First-principles data

CsCl-type SiCo (space group Pm-3m), Pt substituting for Co, 1 in 16; PBE; largest spin moment on one atom 0.630 μB
Rb2MoAgCl6 (space group Fm-3m), neutral vacant Rb site (Va_{Rb}), 30-site supercell; PBEsol; largest spin moment on one atom 2.227 μB
double perovskite Sr2NiWO6 (space group I4/m); PBEsol (remark: not the ground state); largest spin moment on one atom 1.621 μB [measured: ordered moment 1.9 μB (tetragonal B-site ordered double perovskite, for Ni, 1.5 K, neutron powder diffraction)]
ordered Cs0.5Rb0.5NiCl3 (space group P-6m2); r2SCAN+rVV10; largest spin moment on one atom 1.600 μB
MnS (space group R-3m); RPBE; largest spin moment on one atom 3.997 μB [measured: MnS (α, Fm-3m): ordered moment 5 μB (for Mn, 4.2 K)]
VMoSTe3 (space group P3m1); HSE06; largest spin moment on one atom 1.435 μB
CsRbMnHgF6 (space group F-43m); PBEsol+U; largest spin moment on one atom 4.631 μB
(001) NiNbO4 surface (space group P2/c), film 7.5 angstroms in thickness; HSE06; largest spin moment on one atom 0.950 μB
GeSi2O6 (space group C2), neutral vacant Ge site (Va_{Ge}), 36-site supercell; r2SCAN (remark: doubtful); largest spin moment on one atom 0.798 μB
CrCl3, sheet; HSE06; largest spin moment on one atom 2.798 μB
ZnCo3Br8, 2D sheet; PBEsol; largest spin moment on one atom 2.375 μB
(11-20) CdMnSeTe surface (space group R3m), film 4.4 angstroms in thickness; PBE (remark: not the ground state); largest spin moment on one atom 4.790 μB
Hf3VO8 (space group C2/m); r2SCAN; largest spin moment on one atom 0.826 μB
CrF2 (space group P21/c), biaxially strained by -1.2% in the (100) plane; PBEsol; largest spin moment on one atom 3.017 μB [measured: unstrained CrF2 (monoclinic distorted rutile, P21/c): ordered moment 3.6 μB (for Cr, neutron powder diffraction)]
Cr3CoS4Br4, 2D sheet; PBEsol; largest spin moment on one atom 2.876 μB
Sn4Ge3Si5 (space group Cm), neutral Ge vacancy (next to 3 Si and 1 Sn), 36-atom cell; PBE0; largest spin moment on one atom 0.002 μB
TaNbO5 (space group Pm), N substituting for O (next to 2 Ta), 1 in 20; r2SCAN (remark: doubtful); largest spin moment on one atom 0.628 μB
AgFeC2O6 (space group R-3); r2SCAN (remark: not the ground state); largest spin moment on one atom 3.974 μB
ordered KCl0.75Br0.25 (space group R-3m), neutral vacant Cl site (Va_{Cl}) (site 2 of 2), +1% equibiaxial strain in (0001) ∥ cubic {111}, supercell size: 32 atoms; PBE; largest spin moment on one atom 0.186 μB
ordered AlSe0.5S0.5 (space group P-6m2), neutral vacant Al site (Va_{Al}) (next to 1 Al and 3 S), biaxially strained by +1.5% in the (0001) plane (ordered-cell indices), supercell of 32 atoms; PBE+D3(BJ); largest spin moment on one atom 0.068 μB
La2TiBiO6 (space group R3); PBEsol; largest spin moment on one atom 0.107 μB
stishovite (SiO2) (space group P42/mnm), substitutional N impurity at the O site (N_{O}), 6.25% N substitution; PBE (remark: doubtful); largest spin moment on one atom 0.287 μB
(111) L12 Pd3Fe surface, film 8.8 angstroms in thickness; PBE; largest spin moment on one atom 3.396 μB
(11-20) ordered MnS0.5Te0.5 surface (space group R3m), film 8.3 angstroms in thickness; PBEsol; largest spin moment on one atom 4.764 μB
HfSnS2Se2 (space group P3m1), Fe substituting for Sn, 1 in 4; rev-vdW-DF2; largest spin moment on one atom 1.640 μB
VWFe4Al2 (space group P4/mmm); PBEsol; largest spin moment on one atom 0.236 μB
NaCrS2 (space group R-3m), biaxially strained by -3% in the (0001) plane; PBEsol; largest spin moment on one atom 2.644 μB [measured: unstrained NaCrS2 (O3-type layered, rhombohedral, R-3m): ordered moment 3 μB (for Cr, quoted experimental value)]
Pb2CuTeO6 (space group I4/m); r2SCAN; largest spin moment on one atom 0.684 μB
(100) K4IrO4 surface (space group I4/m), film 11.7 angstroms in thickness; PW91; largest spin moment on one atom 1.576 μB
rhombohedral BiFeO3; HSEsol (remark: not the ground state); largest spin moment on one atom 4.033 μB [measured: ordered moment 3.7 μB (perovskite, for Fe, neutron diffraction)]
H2CuSO5 (space group P-1); PBE+U+D3(BJ) (remark: doubtful); largest spin moment on one atom 0.747 μB
Na6MnCl8 (space group Fm-3m); LDA; largest spin moment on one atom 4.530 μB